Calculated properties

When TiTa2AgZnSn2Ge [Pmm2] is calculated with r2SCAN meta-GGA, the formation energy is 0.03 eV per atom.
We ran r²SCAN+rVV10 on VTe2 [Pa-3] and found that its density is 6.61 g/cm³ and its cohesive energy is 3.86 eV/atom.
When triclinic nickel tungsten oxide (Ni2WO5) [P-1] is calculated with r²SCAN+rVV10, the calculated least direct gap is 1.93 eV.
We ran r²SCAN+rVV10 on monoclinic tin tungsten oxide (SnWO3) [P2_1/c] and found that its volume is 14.3 Å³ per atom.
When monoclinic cadmium tin arsenide (CdSn2As2) [Pc] is calculated with r²SCAN+rVV10, the volume is 26.6 Å³ per atom.
We ran r²SCAN+rVV10 on trigonal barium magnesium antimonide (BaMg2Sb2) [P-3m1] and found that its density is 4.44 g/cm³, its energy above competing phases is -112 meV/atom and its cohesive energy is 3.25 eV/atom. As measured, it has a density of 4.47 g/cm³ (Al2CaSi2 type, X-ray density).
When Mn2O(PO4) [C2/c] is calculated with r2SCAN meta-GGA, the density is 4.01 g/cm³, the energy above competing phases is 20 meV/atom and the cohesive energy is 5.25 eV/atom.
We ran r2SCAN meta-GGA on monoclinic SiAs9 [C2/m] and found that its volume is 54.5 Å³ per atom.
When K5Ag4TbCu4F32 [P4] is calculated with HSE06 hybrid DFT, the volume is 16.3 Å³ per atom.
We ran vdW-DF3-opt2 on monoclinic tin selenide (Sn4Se7) [C2] and found that its formation energy is -0.31 eV per atom.
When triclinic TaC2O6 [P-1] is calculated with r²SCAN+rVV10, the density is 4.17 g/cm³, the energy above competing phases is 114 meV/atom and the cohesive energy is 6.45 eV/atom.
We ran r2SCAN meta-GGA on Sc3Si2 [P4/mbm] (remark: the magnetic order is undecided) and found that its magnetic moment is 0.12 μB per atom.
We ran r2SCAN meta-GGA on trigonal FrRb2NaRu2O8 [P-3m1] and found that its formation energy is -1.48 eV per atom.
When the (102) surface plane of orthorhombic intermetallic WIr [Pnma] is calculated with r2SCAN meta-GGA, the surface energy is 2.97 J/m².
We ran HSE06, with r²SCAN's spin-orbit correction on monoclinic Mg2SnGeP4 [Pc] (light: 450, lifetime: 1, gap: HSE06, bands: semilocal) and found that its calculated band gap in the cell is 2.14 eV.
We ran r²SCAN+U on orthorhombic CuGeO3 and found that its calculated least direct gap is 2.79 eV. Experimentally, CuGeO3 (dehydrated dioptase type, R-3) has a band gap of 3.47 eV (powder, 300 K, UV-VIS reflectance).
When triclinic MgCO3·5H2O [P1] is calculated with r²SCAN+rVV10, the bulk modulus is 32 GPa.
When MnIr2O5 [C2/m] is calculated with r²SCAN+U (remark: the magnetic order is undecided), the magnetic moment is 0.45 μB per atom.
We ran r2SCAN meta-GGA on orthorhombic ZnPd2SiO5 [P222_1] and found that its density is 5.78 g/cm³, its energy above competing phases is 55 meV/atom and its cohesive energy is 4.76 eV/atom.
We ran r²SCAN+U on monoclinic sodium chromium molybdenum oxide (Na2CrMoO4) [P2/m] and found that its calculated band gap is 2.73 eV.
When orthorhombic zinc iron scandium oxide (Zn2FeScO5) [Pnnm] is calculated with r²SCAN+U, the volume is 11.6 Å³ per atom.
We ran r2SCAN meta-GGA on the (10-17) surface plane of rhombohedral strontium technetium oxide (Sr3Tc4O12) [R-3m] and found that its surface energy is 1.29 J/m².
When tetragonal zinc beryllium selenide (ZnBeSe2) [I-42d] is calculated with r2SCAN meta-GGA, the shear modulus is 41 GPa and the Young's modulus is 104 GPa.
We ran r2SCAN meta-GGA on monoclinic indium aluminum nitride (In4AlN5) [Cc] and found that its formation energy is -0.38 eV per atom.